First-principles data

CSi7 (space group Cm) by PBEsol -> minimum first-shell distance around C 1.910 Å, longest center-to-vertex distance in the C coordination polyhedron 2.082 Å
AlBNP (space group Cm) by r2SCAN -> a-axis lattice constant 12.21 Å, unit-cell parameter b 3.152 Å, c 5.074 Å, crystallographic density Dx 2.859 g/cm^3, mean nearest-neighbour distance 1.795 Å, conventional unit-cell parameter β 100.1 degrees
WVO4 (space group Pmma), uniaxial [100] strain of +0.5% by PBE -> a-axis lattice constant 5.837 Å, unit-cell parameter b 3.946 Å, c 9.110 Å, crystallographic density Dx 4.729 g/cm^3, mean nearest-neighbour distance 1.872 Å, minimum first-shell distance around W 1.883 Å
Mg2GeSiO6 (space group R3), +1% biaxial strain in the (0001) plane by HSE06 -> theoretical minimum direct band gap 6.332 eV
BiSbTe3, sheet, +3% biaxial strain in its plane by PBE -> ionization potential 5.28 eV
Ga3AlB2N6 (space group Amm2), pressure: 0.5 GPa by rev-vdW-DF2 (remark: doubtful) -> harmonic average of the effective mass of holes over crystal directions 0.601 m₀
YAlS3 (space group R32) by MACE-MPA-0+D3(BJ) (machine-learned potential) (remark: without LO-TO splitting) -> highest Γ-point phonon frequency 364 cm^-1
LiGaTaP3 (space group Ama2), lattice fixed to that of LiAlTaP3 by r2SCAN (remark: doubtful: it relaxed to a cell whose proportions differ from the given one's by over 8%) -> density of states N(E) averaged over approximately EF ± 0.4 eV 0.256 states/eV per atom
MnB2 (space group P6/mmm), -1.2% biaxial strain parallel to (11-20) by PBE (remark: not the ground state) -> a-axis lattice constant 2.961 Å, c 2.897 Å, crystallographic density Dx 5.728 g/cm^3, mean nearest-neighbour distance 1.884 Å, minimum first-shell distance around Mn 2.232 Å, longest center-to-vertex distance in the Mn coordination polyhedron 2.254 Å; vs experiment: unstrained MnB2 (C32, P6/mmm): a = 3.008 Å; unstrained MnB2 (hexagonal, P6/mmm): density = 5.34 g/cm³ (theoretical density)
AlBNAs (space group P-6m2), +0.5% biaxial strain parallel to (0001) by HSE06@PBE -> theoretical bandgap energy 1.03 eV
In5AlP6 (space group P-4m2), +1.2% uniaxial strain along [001] by PBE -> harmonic average of the effective mass of holes over crystal directions 0.147 m₀, elastic strain energy 0.694 meV/atom, stress along the uniaxial loading direction (positive for tension) 0.729 GPa
NaAsSe2 (space group R-3m) by SevenNet-l3i5+D3(BJ) (machine-learned potential) -> atomic volume 22.7 Å3/atom; vs experiment: NaAsSe2 (Pc): volume = 25.47 Å³/atom (100 K, diffraction)